r2SCAN predicts that Y6ScInN8 (P2/m) (+1.6% uniaxial strain along [100]) has a harmonic mean of the directional hole effective masses of 0.483 m₀, a strain energy of 2.975 meV atom⁻¹ and a uniaxial stress (tension positive) of 4.401 GPa.
PBEsol gives rock-salt ScSb (Fm-3m) a volume per atom of 24 Å^3/atom. As measured, it has a volume of 25.14 Å³/atom (diffraction).